{"compound": "CaPbSn₂O₆", "space_group": "P4/mmm, tetragonal", "method": "HSE06", "calculated E_gap [eV]": 2.90}
{"compound": "beta-GeBr₄", "system": "under biaxial strain of +4.5% in the (001) plane", "method": "HSE06@PBE", "calculated minimum direct energy gap [eV]": 4.239}
{"compound": "LaYTi₂O₆", "space_group": "P4/mmm, tetragonal", "method": "PBEsol", "calculated density [g/cm3]": 5.991, "mean nearest-neighbour distance [Å]": 2.095, "unit-cell edge length a [Å]": 5.484, "lattice parameter c [Å]": 3.867, "mean bond length between the Ti site and its 6 nearest neighbours [Å]": 1.937}
{"compound": "HfWO₅", "space_group": "Pmm2, orthorhombic", "system": "under biaxial strain of +1% in the (001) plane", "method": "HSE06@PBE", "calculated minimum direct energy gap [eV]": 1.550}
{"compound": "K2Sr3La2O7", "space_group": "Immm", "system": "+1.2% uniaxial strain along [100]", "method": "PBEsol", "E_strain [meV per atom]": 0.892, "applied uniaxial stress (σ > 0 for tension) [GPa]": 1.418}
{"compound": "Sr2Zr2Se3Te3", "space_group": "Amm2", "system": "on the lattice of Ba2Zr2Se3Te3", "method": "PBEsol", "density of states within about 0.2 eV of the Fermi energy [states/eV per atom]": 0.232}
{"compound": "Fe₂Co₃Pd₃", "space_group": "P4̄m2, tetragonal", "method": "PBEsol", "V/N [A^3/atom]": 12.4}
{"compound": "HfMoCN", "space_group": "R3m, rhombohedral", "method": "PBEsol", "density of states within about 0.2 eV of the Fermi energy [states/eV per atom]": 0.395, "⟨vF⟩ [10⁵ m/s]": 5.109}
{"compound": "ThZn₂", "space_group": "P6/mmm, hexagonal", "system": "+2.4% shear, axes [11̄00] and [112̄0]", "method": "r2SCAN", "remark": "without LO-TO splitting", "highest phonon wavenumber at q = 0 (without LO–TO splitting) [cm^-1]": 198}
{"compound": "CaSnO2", "space_group": "R3m", "method": "PBE", "formation energy from the elements [eV/atom]": -1.89}
{"compound": "TaNbO₅", "space_group": "P2/m, monoclinic", "system": "under biaxial strain of -1.5% in the (100) plane", "method": "PBE", "calculated minimum direct energy gap [eV]": 2.841}
{"compound": "ordered In₀.₂Ga₀.₈As", "space_group": "R3m, rhombohedral", "method": "LAK", "calculated E_gap [eV]": 1.06, "lab value": "In0.2Ga0.8As (alloy, F-43m): band gap 1.13 eV (film, 300 K, direct, epitaxial single crystal on (100) GaAs, n = 1e17 to 1e18 cm-3, electroreflectance)"}
{"compound": "olivine-type LiCdPO₄", "method": "SevenNet-0 (machine-learned potential)", "V/N [A^3/atom]": 12.1, "lab value": "LiCdPO4 (Pna21): volume 11.54 Å³/atom (diffraction)"}
{"compound": "Ru₁₁Ir", "space_group": "Pmm2, orthorhombic", "method": "SevenNet-l3i5 (machine-learned potential)", "incompressibility [GPa]": 318}
{"compound": "ordered Cd₀.₅Zn₀.₅Al₂O₄", "space_group": "F4̄3m, cubic", "system": "under 20 GPa", "method": "mBJ", "harmonic mean of the directional hole effective masses [m_0]": 1.138}
{"compound": "Rb₂K₄Co₂O₅", "space_group": "P4₂/mnm, tetragonal", "method": "PBE+U", "V/N [A^3/atom]": 21.0}